Formula	Space group	System	Theory	Remark	Result	measured
TaRuCu2	P4/mmm, tetragonal	-	PET-OMat-S (machine-learned potential)	without LO-TO splitting	highest phonon wavenumber at q = 0 (without LO–TO splitting) 228 1/cm	-
TiWSi4	Amm2, orthorhombic	-	SevenNet-0 (machine-learned potential)	-	isotropic shear modulus μ (Hill approximation) 48.31 GPa; polycrystalline Young's modulus (Hill) 132.6 GPa	-
Hf2SnSiO8	P-1, triclinic	+1% equibiaxial strain in (010), other strain components zero	DFT (PBEsol)	-	average in-plane stress (tensile positive) 4.861 GPa	-
NaLaZr2O6	P4/mmm, tetragonal	-	MACE-MPA-0+D3(BJ) (machine-learned potential)	-	isotropic shear modulus μ (Hill approximation) 69.08 GPa; polycrystalline Young's modulus (Hill) 182.7 GPa; elastic constant C11 305.8 GPa; elastic constant C12 83.51 GPa; elastic constant C13 108.9 GPa; elastic constant C33 335.1 GPa	-
Sn2WMoSe8	Imm2, orthorhombic	uniaxially strained by -1.2% along [001]	r2SCAN+rVV10	-	computed band-gap energy 0.00 eV	-
CsCdBr3	P63/mmc	-1% uniaxial strain along [11-20]	r2SCAN+D3(BJ)	-	computed band-gap energy 3.49 eV	unstrained CsCdBr3 (P63/mmc): optical gap = 4.1 eV (experimental value quoted from earlier work)
InGaN2	P3m1	-	PET-MAD-S 1.6 (machine-learned potential)	-	mean atomic volume 13.4 Å^3/atom	-
ordered Cs0.75Rb0.25F	Cmmm, orthorhombic	-	PBE0@PBE	-	computed band-gap energy 8.00 eV	-
Co4GeSi3	Pmc21	-	DFT (PBEsol)	-	mean atomic volume 11.6 Å^3/atom	-
InSc3SeTe5	-	2D sheet, keeping the BiSc3SeTe5 lattice	DFT-LDA	doubtful	N(E_F) 0.270 states/eV per atom	-
Pb2HfZrO6	P4/mmm, tetragonal	-	DFT (PBE)	-	computed direct gap E_g,dir 2.414 eV	-
manganese aluminium boride MAB phase	Cmmm, orthorhombic	-	MS2	-	magnetic moment 0.00 μ_B/atom	-
ordered PbS0.5Te0.5	R-3m, rhombohedral	(11-20) plane strained biaxially by +1%	optB88-vdW	-	ΔE vs. the undeformed cell 1.589 meV per atom; average in-plane stress (tensile positive) 0.778 GPa	-
PbZnSe2	R3m, rhombohedral	under 4.5 GPa	DFT (PBE)	-	computed direct gap E_g,dir 1.441 eV	-
Sb2O5 (antimonic oxide)	Cmmm, orthorhombic	-	DFT (PBE)	-	N(E_F) 0.077 states/eV per atom	-
Ni3AgN	P4/mmm	on the lattice of Mn3AgN	DFT (PBEsol)	-	avg. NN distance r_NN 2.084 Å; average nearest-neighbor distance at the 2-coordinate Ni site 1.935 Å	-
BaMgTi2O6	R3m, rhombohedral	-	SevenNet-l3i5+D3(BJ) (machine-learned potential)	-	lowest zone-centre optic mode frequency (negative when imaginary) -171.6 1/cm	-
CoNi4Pd5	P-6m2, hexagonal	-	DFT (PBEsol)	doubtful	E_form 0.10 eV per atom	-
Pb2HfTiO6	P4mm, tetragonal	under 15 GPa	PW91	-	mean atomic volume 12.5 Å^3/atom	-
TiO2 (titanium(IV) oxide)	P3_121, trigonal	-	HSEsol	-	computed direct gap E_g,dir 5.044 eV	TiO2 (anatase, I41/amd): smallest direct gap = 3.5 eV
InGaPAs	R3m, rhombohedral	(0001) plane strained biaxially by -2%	HSE06@PBE	-	computed band-gap energy 0.90 eV	-
C2Si	P3m1, trigonal	-3.6% equibiaxial strain in (0001), other strain components zero	non-SCC DFTB (tight binding)	without LO-TO splitting	highest phonon wavenumber at q = 0 (without LO–TO splitting) 1234 1/cm	-
TlNaI2	P4/mmm, tetragonal	-	HSE06 hybrid DFT	-	computed direct gap E_g,dir 3.210 eV	-
B5P2As2Sb	I-4m2	-	DFT (PBE)	-	mean atomic volume 13.9 Å^3/atom	-
Mn2Rh2SbBi3	Pm, monoclinic	-	MACE-MPA-0 (machine-learned potential)	-	mean atomic volume 22.0 Å^3/atom	-
HgZnTe2	R3m	+1.5% shear strain between [1-100] and [0001]	r2SCAN meta-GGA	-	avg. NN distance r_NN 2.714 Å; smallest first-neighbour distance of mercury 2.803 Å; longest Hg–X distance (X = first-shell neighbor) 2.824 Å	-
β-Si3N4	P63/m	+2% biaxial strain in the (0001) plane	DFT (PBEsol)	-	average in-plane stress (tensile positive) 10.57 GPa	-
WMoSe3Te	P3m1, trigonal	uniaxially strained by -2.25% along [1-100]	PBE+D3(BJ)	-	mean atomic volume 20.5 Å^3/atom	-
Sc2GaN3	P-3m1, trigonal	-	DFT (PBE)	-	isotropic shear modulus μ (Hill approximation) 103.6 GPa; polycrystalline Young's modulus (Hill) 264.9 GPa; elastic constant C11 392.3 GPa; elastic constant C12 123.0 GPa; elastic constant C13 89.43 GPa	-
BaPbTi2O6	Pmm2, orthorhombic	(010) plane strained biaxially by +0.8%	DFT (PBE)	doubtful: it relaxed to a cell whose proportions differ from the given one's by over 8%	directionally averaged hole effective mass (harmonic mean) 1.429 m₀; ΔE vs. the undeformed cell 0.443 meV per atom; average in-plane stress (tensile positive) 0.862 GPa	-
γ-trigermanium tetranitride	Fd-3m, cubic	-	DFT (PBEsol)	doubtful	structural energy difference relative to the P63/m form 50.39 meV per atom	-
AlCu	R-3m	-	EAM (force field)	-	mean atomic volume 13.0 Å^3/atom	AlCu (C2/m): volume = 14.03 Å³/atom (diffraction)